Formula; Space group; Theory; Volume [Å³/atom]; experiment
Mn2Ge; P63/mmc; r2SCAN; 14.7; -
Tl2ThOF4; Amm2; r2SCAN; 19.4; -
monoclinic Ag₃SbO₄; P2/c; HSE06; 14.1; -
TiFe4As2; P42/mnm; r2SCAN; 13.6; -
orthorhombic CsFeSnS₃; Cmcm; r2SCAN+rVV10; 27.5; -
monoclinic Ac₂CoTiO₆; C2/m; r2SCAN+U; 12.8; -
monoclinic NiSO₄·H₂O; C2/c; PBE; 9.9; volume = 9.50 Å³/atom (193 K, diffraction)
K2TlInTe4; I-42m; r2SCAN+rVV10; 34.1; -